We ran HSE on the (010) surface of MnMo2V6 in C2/m, #12 (t_film = 8.5 Å) and found that its work function is 5.0 eV.
When OZr3 in R-3c, #167 is calculated with GGA-PBEsol, the volume is 17 Å³/atom. In the lab, it shows a volume of 17.83 Å³/atom (diffraction).
When a neutral tungsten-site vacancy in MgO6WZn2 in R3, #146 (supercell size: 40 atoms, reference: pure elements) is calculated with GGA-PBEsol, the defect formation energy is 16.9 eV.
When neutral barium on the lithium site in BaBiLi in P6_3/mmc, #194 (24 atoms/cell) is calculated with AM05, the calculated widest gap near the Fermi level is 0.496 eV and the calculated gap between filled and empty levels is 0.000 eV.
We ran DFT-LDA on the (100) surface of CN3Ti6 in P2_1/m, #11 (t_film = 8.0 Å) (remark: doubtful: it includes the strain energy of another functional's geometry) and found that its surface energy is 2.9 J/m2.
We ran HSEsol on Al3CoCu6 in P3m1, #156 and found that its density of states within about 0.4 eV of the Fermi level is 0.241 states/eV per atom, its spin polarisation near the Fermi level is -8.50 % and its largest spin moment on one atom is 1.720 μB.
We ran HSE on the (010) surface of NiRhY3 in P2_1/m, #11 (t_film = 7.9 Å) and found that its density of states within about 0.2 eV of the Fermi level is 0.637 states/eV per atom.
We ran GGA-PBEsol on C2Hf3N in P-3m1, #164 and found that its lowest optical phonon at the zone centre (negative if imaginary) is 104.4 cm⁻¹.
We ran GGA-PBEsol on C2Nb3P2Ti in P3m1, #156 (remark: without LO-TO splitting) and found that its top optical phonon is 637 cm-1.
We ran r²SCAN on the (100) surface of IrZn8 in I4/mmm (16.3 Å film) and found that its surface energy is 1.0 J/m2.
When Ga3Hf3Zn in C2/m, #12 is calculated with r²SCAN, the lattice constant a is 10.08 Å, the lattice constant b is 3.960 Å, the lattice constant c is 13.11 Å, the density is 10.87 g/cm³, the mean distance to the nearest neighbour is 2.588 Å and the β of the conventional cell is 109.0 °.
We ran HSE on the (110) surface of AgCu3Ru2 in Amm2, #38 (t_film = 4.4 Å) and found that its work function is 4.7 eV.
We ran r2SCAN+D3(BJ)-ATM on the (110) surface of F6Fr2LuRb in Fm-3m, #225 (t_film = 6.8 Å) and found that its electron affinity is 1.2 eV.
We ran r2SCAN+D3(BJ) on an indium atom occupying a mercury lattice site (site 1 of 3) in Hg3MgTe6Zn2 in P3m1, #156 (1 out of 9) and found that its calculated widest gap near the Fermi level is 0.345 eV and its calculated gap between filled and empty levels is 0.000 eV.
When Fe2Sn13 in P-1 is calculated with GGA-PBEsol, the volume is 25 Å³/atom.
We ran r²SCAN on the (110) surface of CuO4Y2 in Cmce, #64 (t_film = 7.4 Å) and found that its mean distance to the nearest neighbour is 1.998 Å, its distance between the film's outermost nuclei is 6.548 Å and its shortest distance between two atoms is 1.800 Å.
We ran PBEsol+DMFT on CoFe6Mn2 in R-3, #148 and found that its largest lasting moment of a d shell in the paramagnet is 1.887 μB and its largest instantaneous moment of a d shell is 2.655 μB.
When a silicon atom occupying a gallium lattice site in Co2Ga2Ge in P-3m1, #164 (1 out of 12) is calculated with HISS, the density of states within about 0.4 eV of the Fermi level is 0.370 states/eV per atom.
We ran GAM on the (11-20) surface of MgCd2ZnS4 in R3m (8.0 Å film) (remark: doubtful: it includes the strain energy of another functional's geometry) and found that its surface energy is 0.4 J/m2.
When the (11-20) surface of Ta2N in P-31m (10.5 Å film) is calculated with r²SCAN, the density of states within about 0.2 eV of the Fermi level is 0.538 states/eV per atom.
We ran HSEsol on a lithium atom occupying a gallium lattice site in CaGaGeRh3 in P-6m2, #187 (1 out of 6) and found that its density of states within about 0.4 eV of the Fermi level is 0.338 states/eV per atom.
We ran WC on a tellurium atom occupying a bismuth lattice site in BiCuZn in F-43m, #216 (x_Te = 6.25%) (remark: doubtful) and found that its density of states within about 0.4 eV of the Fermi level is 0.332 states/eV per atom.
We ran HSEsol on Te substituting for Se in Sc5SeS4 in R-3m (1 in 4) and found that its density of states within about 0.4 eV of the Fermi level is 0.428 states/eV per atom.
We ran vdW-DF-cx on a carbon atom occupying a sulfur lattice site in S2Sn in I4_1/amd, #141 (1 out of 16) and found that its calculated gap between filled and empty levels is 0.362 eV.
We ran r²SCAN on MoN2Zr in P31m, #157 and found that its calculated smallest direct gap is 0.429 eV.
We ran r2SCAN-L on Al2Cu2S2SeTe in P1, #1 (remark: doubtful: it includes the strain energy of another functional's geometry) and found that its energy of mixing from CuAlSeS and CuAlTeS in the P-4 structure is 5.025 meV/atom.
When Br2Cl4HOs in C2/m, #12 is calculated with mBEEF, the largest spin moment on one atom is 1.959 μB.
When the (001) surface of O3VZn in Pnma, #62 (t_film = 7.5 Å) is calculated with HSE (remark: doubtful), the calculated band gap is 0.9 eV.
We ran r²SCAN on neutral vanadium on the indium site in InMg2O6V in R3, #146 (40 atoms/cell) and found that its net spin moment of the cell is 1.999 μB and its largest spin moment on one atom is 0.596 μB.
When the (100) surface of Au2BaGaMg in I-4m2, #119 (t_film = 6.6 Å) is calculated with r²SCAN, the surface energy is 0.8 J/m2.
When the (100) surface of BaCuSn in P4/nmm, #129 (t_film = 7.0 Å) is calculated with PET-OMAD-S (machine-learned potential), the surface energy is 0.6 J/m2.
When an antimony atom occupying a silicon lattice site (4-fold site) in AgLa2Pd4Si3 in P-4m2, #115 (1 out of 12) is calculated with r2SCAN+SOC, the density of states within about 0.4 eV of the Fermi level is 0.516 states/eV per atom.